Simulation summary

At the PET-OMAD-S (machine-learned potential) level, Ge₂Bi₂Te₅ [Cm, No. 8] shows an atomic volume of 31.3 Å3/atom. At the DFT-LDA level, Ge₈S₄Te₃Se [Cm, No. 8] shows an atomic volume of 22.4 Å3/atom. At the GGA-PBEsol level, Sn₂Si₃CGe₄ [Imm2, No. 44] shows an atomic volume of 22.0 Å3/atom. At the GGA-PBE level, SnGe3 [P-4m2] shows an atomic volume of 26.9 Å3/atom. According to DFT-LDA, Ta2Ga3Ag3 [P-4m2] has an atomic volume of 15.8 Å3/atom. According to PET-MAD-S 1.6 (machine-learned potential), TiGeSi [F222, No. 22] has an atomic volume of 14.8 Å3/atom. At the GGA-PBE level, Cd₈ZnMgSe₁₀ [Pm, No. 6] shows an atomic volume of 28.9 Å3/atom. At the GGA-PBE level, Mo₂TiHfC₄ [C2/m, No. 12] shows an atomic volume of 10.8 Å3/atom. At the PET-MAD-S 1.6 (machine-learned potential) level, ZnHgCdTe₃ [P1, No. 1] shows an atomic volume of 32.9 Å3/atom. According to revPBE+D3(BJ), Sb₂Se₂Te [R-3m, No. 166] has an atomic volume of 27.1 Å3/atom. In the lab, Sb2Se2Te (R3m) shows a volume of 28.79 Å³/atom (diffraction). At the revPBE level, PdK₂BrCl₃ [Amm2, No. 38] shows an atomic volume of 34.1 Å3/atom. According to PET-OMAD-S (machine-learned potential), Au₄AgSr [Cmmm, No. 65] has an atomic volume of 20.6 Å3/atom. At the PET-OMAD-S (machine-learned potential) level, YSc2AlN4 [Cm] shows an atomic volume of 11.3 Å3/atom. According to SevenNet-l3i5 (machine-learned potential), Ni₂BaAsP [I4mm, No. 107] has an atomic volume of 19.6 Å3/atom. According to GGA-PBE, orthorhombic tridymite (SiO₂) [C222₁, No. 20] has an atomic volume of 15.7 Å3/atom. Measurements on it find a volume of 15.08 Å³/atom (diffraction). At the PBE+D3 level, SnBaS₂ [P2₁/c, No. 14] shows an atomic volume of 29.6 Å3/atom. In experiments on it, the volume is 28.57 Å³/atom (diffraction). According to MACE-MPA-0 (machine-learned potential), ordered Al₀.₅In₁.₅O₃ [R3, No. 146] has an atomic volume of 11.9 Å3/atom. According to SevenNet-l3i5 (machine-learned potential), Mn₂HfTa₃Sb₂ [Pm, No. 6] has an atomic volume of 18.0 Å3/atom. According to GGA-PBEsol, AlHf₃C [Cmcm, No. 63] has an atomic volume of 17.0 Å3/atom. According to PET-OMAD-S (machine-learned potential), AuCuSn2 [P-3m1] has an atomic volume of 20.3 Å3/atom. According to PET-MAD-S 1.6 (machine-learned potential), MoW₂O₉ [P-3m1, No. 164] has an atomic volume of 13.6 Å3/atom. According to PBE+D3(BJ), MoZrS₄ [Cm, No. 8] has an atomic volume of 19.1 Å3/atom. At the PET-MAD-S 1.6+D3(BJ) (machine-learned potential) level, Al₂Ga₂InAs₅ [R3m, No. 160] shows an atomic volume of 23.6 Å3/atom. At the r²SCAN level, AgGaTe2 [I-42d] shows an atomic volume of 30.7 Å3/atom. In the lab, AgGaTe2 (I-42d) shows a volume of 29.51 Å³/atom (diffraction). According to MACE-MPA-0 (machine-learned potential), SrPbCuO3 [Imm2] has an atomic volume of 15.3 Å3/atom. At the GGA-PBE level, ReCaH₉ [P6₃/mmc, No. 194] shows an atomic volume of 8.4 Å3/atom. According to Tersoff (force field), zinc-blende GaAs [F-43m, No. 216] has an atomic volume of 22.6 Å3/atom. When it is measured, the volume is 22.59 Å³/atom (diffraction). According to SevenNet-l3i5 (machine-learned potential), Cu₃Ni₂ [C2/m, No. 12] has an atomic volume of 11.3 Å3/atom. According to SevenNet-0 (machine-learned potential), PdNiGeSi [Pmn21] (remark: doubtful: it relaxed to a cell whose proportions differ from the given one's by over 8%) has an atomic volume of 14.3 Å3/atom. At the GGA-PBEsol level, Sc₄Y₃LaO₁₂ [Pm, No. 6] shows an atomic volume of 12.4 Å3/atom. According to rigid-ion Morse (force field), ZnMgSi₂O₆ [C2/c, No. 15] has an atomic volume of 11.1 Å3/atom. According to r²SCAN, Ba₆N₂BiAs [Fm-3m, No. 225] has an atomic volume of 32.9 Å3/atom.